Computed values

VRuCl6 in C2 by r2SCAN+U+rVV10 (remark: the magnetic order is undecided) -> net moment 0.00 μB/atom
Pd3Zr in R-3m by DFT (r2SCAN) -> energy of formation -0.84 eV/atom; vs experiment: Pd3Zr (P63/mmc): formation enthalpy -0.8747 eV/atom (powder, direct synthesis calorimetry)
PtNdSb in F-43m by DFT-PBE -> volume 25.8 Å³/atom
Fe2SrBaO5 in C2 by a study of an altermagnet's splitting in HSE06 (with r2SCAN+rVV10's k-mesh correction) (remark: from a coarse k-mesh) -> mean altermagnetic splitting in HSE06 0.065 eV
Cr3F7 in C2/m by r2SCAN+U -> largest atomic moment 2.91 μB, magnetisation 0.00 T, lead of parallel spins over the best other order -66.4 meV per magnetic atom
SrHo2O4 in Pnma by hybrid DFT (HSE06) (remark: 4f levels left out) -> calculated band gap 5.30 eV
YMoB2O6 in R-3 by r2SCAN+U -> density 4.56 g/cm³, energy above competing phases 18 meV/atom
U2SbN2 in I4/mmm by DFT-PBE -> volume 18.5 Å³/atom; vs experiment: volume 18.70 Å³/atom (diffraction)
AlKCs2P2 in Ibam by hybrid DFT (HSE06) -> calculated least direct gap 1.73 eV
ordered TlTiBr0.5Cl2.5 in C2 by r2SCAN+U+rVV10 -> calculated band gap 1.94 eV
Co2Rb2O5 in C2/m by r2SCAN+U -> energy of formation -1.15 eV/atom
ZrCu2Na2S4 in C2/m by DFT (r2SCAN) -> density 3.91 g/cm³, energy above competing phases 1 meV/atom, cohesive energy 4.27 eV/atom
MoK2Br6 in P4/mnc by r2SCAN+rVV10 -> largest altermagnetic splitting 0.04 eV, lead of the best altermagnetic order over the best other 2.3 meV per magnetic atom
Be7Ir2Ta3 in R-3m by DFT-PBE -> net moment 0.00 μB/atom
AgMnF3 in R-3c by r2SCAN+U -> density 5.40 g/cm³, energy above competing phases 25 meV/atom
NiUGe in Imm2 by DFT (r2SCAN) -> energy of formation -0.51 eV/atom
KZn3InO5 in P21/m by DFT (r2SCAN) -> calculated band gap 1.58 eV
GeF2 (germanium(II) fluoride) in P212121, compare: mixture by DFT-PBE -> volume in PBE 18.88 Å³ per atom, formation energy in PBE -2.092 eV per atom; vs experiment: volume 16.73 Å³/atom (diffraction), formation enthalpy -2.2745 eV/atom (298 K)
WCoCl5 in Cmme by r2SCAN+U -> energy of formation -1.01 eV/atom
Ni3Na2O6 in C2/m by r2SCAN+rVV10 -> energy of formation -1.35 eV/atom
Cu3TeS3Cl in R3m by r2SCAN+rVV10 -> shear modulus 16 GPa, Young's modulus 45 GPa
LuGaWO6 in P312 by hybrid DFT (HSE06) -> energy of formation -2.51 eV/atom
RbClO3 (rubidium chlorate) in R3m by r2SCAN+rVV10 -> volume 16.5 Å³/atom; vs experiment: volume 17.51 Å³/atom (diffraction)
CoMoSi in Cmcm by DFT (r2SCAN) -> volume 12.0 Å³/atom
IrNiBa2O6 in R-3m by DFT (r2SCAN) -> energy of formation -1.92 eV/atom
SBr2 (sulfur(II) bromide) in P-1 by r2SCAN+D4 -> volume 32.2 Å³/atom
TaCo2Si in Fm-3m by DFT (r2SCAN) -> largest atomic moment 1.41 μB, magnetisation 0.68 T, size of the spin polarisation at Fermi level 65 %, lead of parallel spins over the best other order 6.9 meV per magnetic atom
epsilon-iron(III) oxyhydroxide in Pmn21 by spin-polarised G0W0 from HSE06 -> margin from the conduction edge up to the lowest empty d level by G0W0 from HSE06 0.00 eV
Mg(ClO2)2·6H2O in P42/nmc by r2SCAN+rVV10 -> calculated band gap 3.71 eV
Au2Cs2Se3 in C2/c by r2SCAN+rVV10 -> energy of formation -0.77 eV/atom
CsYS2 in R3m by hybrid DFT (HSE06) -> calculated band gap 3.26 eV
NaBa2VO6 in I4/mcm by DFT (r2SCAN) -> energy of formation -2.50 eV/atom